Computed values

compound & space group & case & measured & method & remark & result \\
\hline
IrRuGe & P-62m & - & - & PBEsol+SOC & - & density of states within about 0.2 eV of the Fermi energy 1.138 states/eV per atom \\
orthorhombic Sc₃Ru₂Cu intermetallic & Cmmm & - & - & r²SCAN+rVV10 & - & ΔH_f -0.54 eV/atom \\
tetragonal ordered Ge₀.₅Si₀.₅HfSb & P4̄m2 & lattice fixed to that of GeNb₂SiSb₂ & - & DFT-r2SCAN & - & mean NN distance 2.738 Å; average Hf-site bond length (9 nearest neighbors) 2.824 Å \\
hexagonal ordered W₀.₅Mo₀.₅S₂ & P6̄m2 & - & W0.5Mo0.5S2 (alloy, P63/mmc): band gap 1.4 eV (photoluminescence at ambient conditions) & vdW-DF-cx & - & theoretical E_g 0.87 eV \\
tetragonal Zr₅Ni₃ intermetallic & P4/mmm & - & - & DFT-PBEsol & - & density of states within about 0.2 eV of the Fermi energy 1.061 states/eV per atom; Voigt–Reuss–Hill shear modulus 40.44 GPa; Hill-averaged Young's modulus 109.9 GPa; second-order elastic constant C11 195.3 GPa; second-order elastic constant C12 84.64 GPa; second-order elastic constant C13 109.5 GPa \\
orthorhombic TiPS & Immm & - & - & DFT-HSE06 & without LO-TO splitting & ω_max(Γ) 481 1/cm \\
Ca2Cu3Sb & R-3m & - & - & MACE-MPA-0 (machine-learned potential) & doubtful: it relaxed to a cell whose proportions differ from the given one's by over 8% & incompressibility 46 GPa \\
tetragonal GdPt₅Al₂ intermetallic & I4/mmm & - & - & PET-OMat-S (machine-learned potential) & - & second-order elastic constant C44 78.70 GPa; ν_H 0.325; polycrystalline longitudinal sound velocity 4.103 km/s; transverse elastic wave velocity in the polycrystal 2.091 km/s; Debye temperature Θ_D from the average sound velocity 275.4 K \\
orthorhombic Pd₂CaAsP₃ & Imm2 & - & - & DFT-r2SCAN & without LO-TO splitting & ω_max(Γ) 505 1/cm \\
GaIn3As4 & P-3m1 & - & - & DFT-HSE06 & - & mean atomic volume 22.1 Å3/atom \\
cubic ScRhCuMg intermetallic & F4̄3m & - & - & PET-OMAD-S (machine-learned potential) & - & lowest optical phonon frequency at Γ (imaginary shown as negative) 117.0 1/cm \\
Sc3MgGa2 & P4/mmm & - & - & DFT-r2SCAN & - & mean atomic volume 20.0 Å3/atom \\
rhombohedral lutetium indium sulfide (Lu₂InS) & R3̄m & - & - & PET-OMat-S (machine-learned potential) & - & mean atomic volume 23.3 Å3/atom \\
RuPt2Au & P4/mmm & - & - & DFT-PBEsol & - & incompressibility 257 GPa \\
Ti6HfTa2In3 & Cmmm & - & - & DFT-HSE06 & - & theoretical E_g 0.00 eV \\
trigonal Al₃As₂P & P3m1 & - & - & DFT-PBEsol & - & static dielectric constant ε_0 11.1 \\